First-principles data

AlAgPtCo (#216)
functional: revPBE
remark: doubtful
magnetic moment per atom: 0.33 μB per atom

TaNb3Co8 (P3m1), spins ferromagnetic
functional: r2SCAN meta-GGA
remark: doubtful
magnetic moment per atom: 0.91 μB per atom

La7Fe4Ni12 (I-42m)
functional: DFT (PBE)
magnetic moment per atom: 0.40 μB per atom

Fe₂LuO₄ (#12), +1% (001) biaxial strain
functional: DFT (PBE)
magnetic moment per atom: 0.00 μB per atom
expt.: unstrained Fe2LuO4 (charge-ordered layered rhombohedral-derived, R-3m): saturation moment per atom 0.4143 μB (magnetisation)

InCuPdCo (#216)
functional: r2SCAN meta-GGA
magnetic moment per atom: 0.46 μB per atom

Cr₄C₃N (#221)
functional: DFT-LDA
remark: not the ground state
magnetic moment per atom: 0.52 μB per atom

SnMn₂S₄ (#65)
functional: DFT (PBE)
magnetic moment per atom: 0.00 μB per atom

RhCo (P3m1)
functional: DFT (PBEsol)
magnetic moment per atom: 0.85 μB per atom

GeCrTe₃, sheet
functional: revPBE
magnetic moment per atom: 0.60 μB per atom

calcite-type cobalt carbonate, FM ordering
functional: WC
magnetic moment per atom: 0.60 μB per atom

ReWSe₄ (#187)
functional: DFT (PBE)
magnetic moment per atom: 0.05 μB per atom

BiMnSbTe₄, sheet
functional: LDA (VWN)
magnetic moment per atom: 0.71 μB per atom

manganese(II,III) oxide (Mn₃O₄) (#227), at 8 GPa
functional: DFT (PBEsol)
magnetic moment per atom: 0.13 μB per atom
expt.: Mn3O4 (spinel) at ambient pressure: saturation moment per atom 0.264 μB (4 K)

FeSrCO₂ (#123), ε_[001] = +1.5%, uniaxial
functional: RPBE
magnetic moment per atom: 0.35 μB per atom

VHfSe₄, sheet, uniaxial Δa/a_0 = +0.5%, with a the shortest lattice vector
functional: DFT (PBEsol)
magnetic moment per atom: 0.19 μB per atom

CdMnSe2 (Pm), +3% biaxial strain in the (100) plane
functional: PBE0
magnetic moment per atom: 0.00 μB per atom

Cr₃CoO₇ (#148)
functional: PBE+U
magnetic moment per atom: 0.27 μB per atom

RuPbO₃ (#221)
functional: r2SCAN meta-GGA
magnetic moment per atom: 0.43 μB per atom

Co₂FeSi (#225), +1% (001) biaxial strain
functional: LAK
magnetic moment per atom: 1.50 μB per atom
expt.: unstrained Co2FeSi (Fm-3m): saturation moment per atom 1.468 μB

bismuth ferrite (BiFeO₃) (#161)
functional: WC
magnetic moment per atom: 0.57 μB per atom
expt.: BiFeO3 (perovskite): saturation moment per atom 0.01 μB (in a saturating field, 5 K, weak ferromagnetism of canted antiferromagnet, epitaxial film, SQUID magnetometry)

PbSbVO₅ (#2)
functional: r2SCAN meta-GGA
magnetic moment per atom: 0.00 μB per atom

Co₅NaO₃F₅ (#8)
functional: DFT (PBE)
remark: not the ground state
magnetic moment per atom: 1.07 μB per atom

FeNiZnSn (P4mm)
functional: DFT (PBEsol)
magnetic moment per atom: 0.62 μB per atom

ordered CrZr₀.₅Ti₀.₅N₂ (#25), ε_[010] = +1.5%, uniaxial
functional: DFT (PBEsol)
magnetic moment per atom: 0.54 μB per atom